Formula; Space group; Functional; Result; experimental value
BiCa2O6Sb; R3, no. 146; r2SCAN shifted to the HSE06 gap + SOC; "no(589 nm) 2.20; refractive index along the c axis at 589 nm 2.17"; -
Cs3I5Na2; Immm, no. 71; r2SCAN+rVV10 shifted to the HSE06 gap; "index of refraction along a at a wavelength of 589 nm 1.84; refractive index along the b axis at 589 nm 1.85; refractive index along the c axis at 589 nm 1.85"; -
CdO; I4/mcm, no. 140; r2SCAN shifted to the HSE06 gap; "no(589 nm) 2.33; refractive index along the c axis at 589 nm 2.28"; "CdO (Fm-3m): refractive index 2.49 (at 671 nm, lithium light); CdO (rock salt): refractive index 2.49"
AtCl4Tl5; C2/m, no. 12; r2SCAN+rVV10 shifted to the HSE06 gap; "refractive index along the b axis at 589 nm 2.41; refractive index n at 4° from [100] (λ = 589 nm) 2.41; refractive index at 589 nm nearly normal to the ab plane 2.42"; -